Calculated properties

Crystal & Symmetry & System & Theory & Volume [Å³ per atom] & experiment \\
\hline
In2CS & P3m1 & - & LDA & 20 & - \\
hexagonal boron nitride & - & ε_[11-20] = -3%, uniaxial & GFN1-xTB (tight binding) & 9 & unstrained BN (P63/mmc): volume 9.04 Å³/atom (diffraction) \\
Re2YSiC & Cmcm & - & PET-OMat-S (machine-learned potential) & 16 & - \\
Zn2HgMgS4 & P3m1 & 30% unlike-species pairs, P3m1 ordering & PBE & 22 & - \\